MoTe2 [P63/mmc, hexagonal] by a calculation of effective masses (r2SCAN on HSE06+D3's structure, without spin-orbit coupling) -> mean hole effective mass m_h* 1.25 m_e, electron effective mass for density of states calculations 1.46 m_e, m*_e along the lightest axis 0.40 m_e, effective electron mass m_n* in the direction of largest mass 0.46 m_e, interband spacing to the next-higher band at the electron band edge 0.96 eV, DOS effective mass m_d* for holes 3.28 m_e
K2P3 [Fmmm] by DFT-HSE06 -> theoretical E_g^dir 1.28 eV
MgGa2Te2S2 [R-3m] by r2SCAN+rVV10 -> effective mass of electrons 0.35 m_e
NaPS2 [P21/m] by HSE06+D3 -> average volume per atom 22 Å³/atom
PtAsS [P213, cubic] by DFT-r2SCAN -> ρ_calc 9.35 g/cm3, E_compound − E_competing phases 72 meV per atom, cohesive energy (E_coh) 4.28 eV per atom, Fermi-level density of states 0.54 per eV per atom
CsCl-type CsH by DFT-r2SCAN -> ρ_calc 4.01 g/cm3, E_compound − E_competing phases 15 meV per atom, cohesive energy (E_coh) 1.75 eV per atom [measured: CsH (Fm-3m): cohesive energy = 82.7 kcal/mol (298 K); CsH (cubic, Fm-3m): density = 3.42 g/cm³ (298 K)]
B3AsSe6 [P31m] by DFT-HSE06 -> theoretical E_g^dir 1.60 eV
Bi2GeTe4 [R-3m, rhombohedral] by HSE06+D3 -> E_f -0.2 eV per atom [measured: formation enthalpy = -149.8 kJ/mol (powder, 298 K, EMF of concentration cells)]
HfPtGe [F-43m, cubic], temperature: 300 by Boltzmann equation in PET-MAD, on a structure that the potential relaxed and DFT didn't -> mean lattice thermal conductivity κ_L at 300 K (BTE, machine learning potential) 19.08 W m-1 K-1, MLIP-BTE lattice thermal conductivity κ_L in the best-conducting direction at 300 K 19.08 W m-1 K-1, κ_L along the lowest-κ direction at 300 K (MLIP, BTE) 19.08 W m-1 K-1, max-to-min anisotropy ratio of the phonon thermal conductivity at 300 K from BTE calculations with a machine-learned force field 1.00, direction-averaged LTC in the isotopically pure limit at 300 K (MLP-based phonon BTE) 19.35 W m-1 K-1, mean relative phonon linewidth at 300 K (BTE, machine-learning potential) 0.5 %
Rh2Ag5AlSi2 [P4/mmm, tetragonal] by DFT-r2SCAN -> net magnetic moment μ 0.0 μB per atom
KBaBi [P63/mmc, hexagonal] by r2SCAN with spin-orbit coupling -> E_inv (r2SCAN, negative for inverted bands) 0.28 eV
KNaTe [P63mc, hexagonal] by r2SCAN, of the electrons alone -> refr. index 2.023, birefringence Δn 0.017